| Compound | Symmetry | Case | Theory | Remark | Highest-frequency Γ mode without LO–TO splitting [cm-1] | experiment |
|---|---|---|---|---|---|---|
| 1T-SnSe2 | P-3m1 | +2.4% biaxial strain in the (0001) plane, other dimensions held | revPBE+D3(BJ) | without LO-TO splitting | 234 | - |
| cubic perovskite thallium cadmium chloride | - | - | GGA-PBE | without LO-TO splitting | 232 | - |
| alpha-germanium telluride | R3m | - | GGA-PBE | without LO-TO splitting | 163 | highest zone-centre phonon = 123 cm⁻¹ (Raman) |
| Cs2SnPbI6 | P4/mmm | - | GGA-PBEsol | without LO-TO splitting | 121 | - |
| antifluorite lithium telluride | Fm-3m | - | GGA-PBE | without LO-TO splitting | 295 | - |
| BaCuTeF | P4/nmm | - | WC | without LO-TO splitting | 259 | - |
| Al<sub>5</sub>N<sub>2</sub>P<sub>3</sub> | Imm2 | - | MACE-MPA-0 (machine-learned potential) | without LO-TO splitting | 616 | - |
| wurtzite indium antimonide | - | ε<sub>biax</sub> = +1.6% in the (0001) plane | PBE+D3(BJ) | without LO-TO splitting | 169 | unstrained InSb (zincblende, F-43m): highest zone-centre phonon = 179.6 cm⁻¹ (300 K, polarized micro-Raman) |
| PtAgCuNi | Pmmm | - | PET-OMat-S (machine-learned potential) | without LO-TO splitting | 236 | - |
| HfTe2 | P-3m1 | +2.4% uniaxial strain along [0001], other dimensions held | rev-vdW-DF2 | without LO-TO splitting | 172 | - |
| wurtzite AlSb | P63mc | -1.2% biaxial strain in the (0001) plane | GGA-PBE | without LO-TO splitting | 315 | unstrained AlSb (F-43m): highest zone-centre phonon = 319 cm⁻¹ (infrared reststrahlen reflectivity) |
| TiSiC2 | P63mc | - | PET-OMat-S (machine-learned potential) | without LO-TO splitting | 780 | - |
| LiIn<sub>2</sub> | P-3m1 | - | GGA-PBEsol | without LO-TO splitting | 322 | - |
| ZrPtSi | Pnma | - | PET-MAD-S 1.6 (machine-learned potential) | without LO-TO splitting | 366 | - |
| B<sub>4</sub>P<sub>2</sub>AsSb | Pmm2 | uniaxially strained by +2% along [001] | MACE-MPA-0 (machine-learned potential) | without LO-TO splitting | 540 | - |
| PbCl2-type strontium fluoride | - | - | GGA-PBE | without LO-TO splitting | 355 | SrF2 (fluorite, Fm-3m): highest zone-centre phonon = 383 cm⁻¹ (300 K) |
| HfTiC<sub>2</sub> | P4/mmm | - | MACE-MPA-0 (machine-learned potential) | without LO-TO splitting | 609 | - |
| Ge<sub>2</sub>BiIn<sub>3</sub>Se<sub>8</sub> | C222 | - | PET-OMAD-S (machine-learned potential) | without LO-TO splitting | 206 | - |
| GaAlN<sub>2</sub> | Pmc2<sub>1</sub> | - | r²SCAN | without LO-TO splitting | 732 | - |
| t-hafnium oxide | - | uniaxially strained by +3% along [100] | optB88-vdW | without LO-TO splitting | 654 | unstrained HfO2 (P21/c): highest zone-centre phonon = 773 cm⁻¹ (Raman scattering) |
| NiCuAl2 | P4/mmm | +4.5% biaxial strain in the (001) plane, other dimensions held | PET-OMAD-S (machine-learned potential) | without LO-TO splitting | 324 | - |
| perovskite BaZrS3 | Pnma | +2% biaxial strain in the (100) plane | r²SCAN | without LO-TO splitting | 364 | - |
| Ga2Al3BSb6 | P3m1 | - | PET-OMAD-S (machine-learned potential) | without LO-TO splitting | 517 | - |
| Cd<sub>3</sub>ZnSe<sub>4</sub> | Cm | - | LDA | without LO-TO splitting | 227 | - |